Simulation summary

[PBEsol] MnP-type platinum monogermanide (Pnma): mean atomic volume = 16.2 A^3/atom [lab value: volume 16.08 Å³/atom (diffraction)]